Calculated properties

We ran DFT-PBEsol on ZnTe (zinc telluride) and found that its average volume per atom is 27.9 Å³/atom. Experimentally, it has a volume of 28.22 Å³/atom (diffraction).
We ran vdW-DF-C09 on TiTaCo8Cu2 (R3m) (-3% uniaxial strain along [0001], other dimensions held) and found that its theoretical E_gap is 0.00 eV.
When SnGe2Te3 (I4/mmm) is calculated with DFT-PBEsol, the lowest optical phonon frequency at Γ (imaginary shown as negative) is -79.91 cm⁻¹.
We ran DFT-PBEsol on Sc3Al2GaN6 (C2/m, monoclinic) and found that its lowest optical phonon frequency at Γ (imaginary shown as negative) is 82.92 cm⁻¹.